First-principles data

WC gives RuPb (Pm-3m) a cell volume per atom of 18.4 Å³/atom. SevenNet-l3i5 (machine-learned potential) predicts that magnesium telluromolybdate (P312) (on the lattice of MgMnTeO6) has a lowest Γ-point phonon frequency excluding acoustic modes (imaginary reported as negative) of 95.30 cm-1. r2SCAN-L predicts that Nb2CrMn (Fm-3m) has a mean density of states in a window of roughly ±0.2 eV centred on EF of 0.853 states/eV per atom. PBEsol gives GaAl2N2Sb (Cm) a cell volume per atom of 14.7 Å³/atom. PET-OMat-S (machine-learned potential) predicts that Mg2YPd2 (I4/mmm) has a shear modulus (VRH average) of 17.81 GPa, a modulus of elasticity (Hill average) of 49.49 GPa, a second-order elastic constant C11 of 83.13 GPa, a second-order elastic constant C12 of 71.39 GPa, a second-order elastic constant C13 of 60.27 GPa and a second-order elastic constant C33 of 128.5 GPa. r2SCAN gives BeZnSe2 (R3m) (+2% uniaxial strain along [0001]) a length of lattice vector a of 3.816 Å, a length of lattice vector c of 19.22 Å, a ρ_calc of 4.776 g/cm³, an average nearest-neighbour interatomic distance of 2.306 Å, a shortest Zn–X distance (X in the first shell) of 2.410 Å and a distance from zinc to the furthest atom in its first coordination sphere of 2.465 Å. PET-MAD-S 1.6 (machine-learned potential) predicts that InAuSb2 (Cmmm) has a shear modulus (VRH average) of 11.23 GPa, a modulus of elasticity (Hill average) of 31.16 GPa, a ν_VRH of 0.387, an aggregate compressional wave velocity VP of 2.646 km s⁻¹, an aggregate shear-wave velocity VS of 1.137 km s⁻¹ and a Debye temperature (elastic) of 128.2 K. HSE06 gives GaAl4As3Bi2 (R3m) (on the lattice of GaAl4As3Sb2) a calculated energy band gap of 0.44 eV. GFN1-xTB (tight binding) gives Al2Ga2SbAs3 (Pmm2) (+0.75% biaxial strain in the (001) plane) a cell volume per atom of 24.1 Å³/atom. PBEsol gives ZnBe4SSe4 (I-4m2) (remark: without LO-TO splitting) an ω_max(Γ) of 595 cm-1. LDA gives SrCa2O3 (Immm) an enthalpy of formation of -3.09 eV per atom. rev-vdW-DF2 gives PdCuZn2 (P4/mmm) a lowest Γ-point phonon frequency excluding acoustic modes (imaginary reported as negative) of 103.6 cm-1. PBEsol predicts that LaTiAs (P4/nmm) has a bulk modulus K of 78 GPa. HSE06 predicts that MgCu2GeSe4 (I-42m) (-1.5% uniaxial strain along [001]) has a calculated lowest direct band-gap energy E_dir of 1.333 eV, a total energy per atom referenced to zero strain of 0.710 meV/atom and a uniaxial stress (tension positive) of -0.591 GPa. AM05 gives HgPbF6 (R-3) (on the lattice of HgSnF6) (remark: without LO-TO splitting) an ω_max(Γ) of 505 cm-1. GAM predicts that CuGaC4P4 (P-43m) has a relative permittivity εr (electronic contribution, averaged over directions) of 3.520, a long-wavelength index of refraction (isotropic average) of 1.876 and a refractive index difference ne − no of 0.000. PET-OMAD-S (machine-learned potential) gives rock-salt beryllium oxide a cell volume per atom of 5.9 Å³/atom. Experiment gives BeO (P63mc) a volume of 6.90 Å³/atom (diffraction). r2SCAN+D3(BJ)+SOC predicts that Sc3In3Ga2N8 (P2/m) (-2.4% biaxial strain in the (010) plane) has a total energy per atom referenced to zero strain of 18.33 meV/atom and an average in-plane normal stress (+ tensile, − compressive) of -11.22 GPa. SevenNet-0 (machine-learned potential) predicts that AgGaSnO4 (I-4) has a lowest Γ-point phonon frequency excluding acoustic modes (imaginary reported as negative) of 55.85 cm-1. PBEsol predicts that CsYIn2BrCl5 (P1) has an enthalpy of formation of -1.65 eV per atom. SOGGA11 gives Ag2CO3 (P21/m) (at 8 GPa) a cell volume per atom of 12.9 Å³/atom. Measurements on Ag2CO3 (P21/m) at ambient pressure find a volume of 12.57 Å³/atom (diffraction). HSE06 gives NaPtPS2O2 (Ima2) (remark: doubtful: it includes the strain energy of another functional's geometry) an enthalpy of formation of -1.19 eV per atom. r2SCAN gives BeZn3O4 (P-4m2) a cell volume per atom of 10.4 Å³/atom. HSE06 predicts that Fe3Al2Pb (P-6m2) has a mean density of states in a window of roughly ±0.2 eV centred on EF of 0.269 states/eV per atom, a spin polarization P close to the Fermi level of -17.66 % and a maximum atom-resolved spin moment of 2.815 μB.